DFT results

| Formula | Symmetry | Case | Functional | Atomic volume [Å³ per atom] | experiment |
|---|---|---|---|---|---|
| Ga6In2Se7S | P3m1, No. 156 | under biaxial strain of -0.5% in the (0001) plane | HSE06+D3(BJ) | 24.2 | - |
| Zn2PdLaSi | Imm2, No. 44 | - | r²SCAN+SOC | 18.8 | - |
| Au2B | Pnnm, No. 58 | - | r²SCAN+SOC | 15.4 | - |
| HfGeS | P4/nmm | - | DFT-PBEsol | 16.9 | volume 17.25 Å³/atom (diffraction) |
| TiS2 | Pbca, No. 61 | - | GFN1-xTB (tight binding) | 16.6 | TiS2 (C2/m): volume 39.12 Å³/atom (diffraction) |
| Ca2AsI | R-3m, No. 166 | - | DFT (LDA) | 28.5 | volume 31.10 Å³/atom (diffraction) |
| Zn2Ag2Cu2Y | Imm2, No. 44 | - | GAM | 17.8 | - |
| ScAgSe2 | I-42d, No. 122 | - | HISS | 27.8 | - |
| rhombohedral GeSe | - | - | PET-OMAD-S (machine-learned potential) | 22.0 | GeSe (Pnma): volume 22.91 Å³/atom (diffraction) |
| Ca2ScTaO6 | R-3 | - | r²SCAN+D3(BJ)-ATM | 12.3 | - |
| Os3Ti2P2 | R3m, No. 160 | - | DFT-r2SCAN | 14.5 | - |
| MgCs2I2Cl2 | I4/mmm, No. 139 | under uniaxial strain of -0.75% in the [100] direction | DFT-PBEsol | 35.7 | - |
| HfCaO3 | Imma, No. 74 | - | DFT-PBEsol | 12.7 | - |
| Cu2CdGeS2Te2 | Fmm2 | - | DFT-HSE06 | 24.3 | - |
| PdPtTa2 | Cmmm, No. 65 | under biaxial strain of +1% in the (001) plane | LAK | 17.0 | - |
| TlLi2SbO4 | I-42m, No. 121 | - | GAM | 15.4 | - |
| CdZnS2 | I-42d | - | r²SCAN+D3(BJ) | 21.9 | - |
| MnP-type VS | - | - | DFT-r2SCAN | 13.5 | volume 14.11 Å³/atom (diffraction) |
| SnTl2CaSe4 | I-42m, No. 121 | - | MACE-MPA-0 (machine-learned potential) | 30.5 | - |
| Cd4S3Se | I4/mmm, No. 139 | under uniaxial strain of -2% in the [100] direction | DFT-HSE06 | 20.8 | - |
| MgBaGe | P4/nmm, No. 129 | - | DFT (LDA) | 26.9 | volume 28.42 Å³/atom (diffraction) |
| Mg2GeO4 | Imma, No. 74 | - | rigid-ion Morse (force field) | 10.6 | Mg2GeO4 (Fd-3m): volume 10.01 Å³/atom (diffraction) |
| AlScN2 | P4/mmm, No. 123 | under biaxial strain of -2.4% in the (001) plane | DFT-HSE06 | 9.7 | - |
| GaInN2 | P3m1, No. 156 | - | WC | 13.5 | - |